DFT results

Q: What does r2SCAN meta-GGA give for WTa2Ge6 [C222, #21]?
A: The λ is 0.336 and the electron mean free path at 300 K is 7.478 nm.

Task: estimate the DFT (PBEsol) result for Zr7In [Fm-3m] (remark: doubtful).
Answer: λ 1.237 and electron mean free path at 300 K 1.356 nm

Q: What does DFT (PBEsol) give for fcc Au (under uniaxial strain of +3% in the [110] direction, other dimensions fixed)?
A: The λ is 0.197 and the electron mean free path at 300 K is 30.75 nm.
Measurements on unstrained Au (Fm-3m) find an electron–phonon coupling constant of 0.13 (femtosecond pump-probe reflectivity).

Task: estimate the r2SCAN meta-GGA result for ordered Hf0.5Ti0.5N [Pmma, #51].
Answer: λ 0.514 and electron mean free path at 300 K 5.462 nm

Task: estimate the r2SCAN meta-GGA result for Nb2TaC2 [Immm, #71] (at the lattice parameters of ZrNb2C2).
Answer: λ 0.676 and electron mean free path at 300 K 4.312 nm

Q: What does r2SCAN meta-GGA give for ordered Zr0.25Ti0.75Ag [P4mm, #99] (remark: doubtful)?
A: The λ is 0.279.

Task: estimate the r2SCAN meta-GGA result for RuB2-type OsB2 ((001)-plane biaxial strain: +1%).
Answer: λ 0.525 and electron mean free path at 300 K 6.131 nm
As measured, unstrained OsB2 (orthorhombic, Pmmn) has an electron–phonon coupling constant of 0.41 (ceramic, by McMillan's formula, heat capacity and Tc).

Task: estimate the DFT (PBEsol) result for infinite-layer CuCaO2 ((110)-plane biaxial strain: -0.8%).
Answer: λ 0.112 and electron mean free path at 300 K 32.49 nm

Task: estimate the r2SCAN meta-GGA result for ordered YIn1.5Al1.5 [Pmmm, #47].
Answer: λ 0.387 and electron mean free path at 300 K 11.28 nm

Q: What does r2SCAN meta-GGA give for Pt5RuGe2Si [Amm2]?
A: The λ is 0.444 and the electron mean free path at 300 K is 4.436 nm.

Task: estimate the r2SCAN meta-GGA result for Al2CoRu [Fm-3m, #225].
Answer: λ 0.119 and electron mean free path at 300 K 32.89 nm

Task: estimate the DFT (PBEsol) result for Cu2YMg [Fm-3m, #225] (remark: doubtful: two programs disagree under PBEsol).
Answer: λ 0.707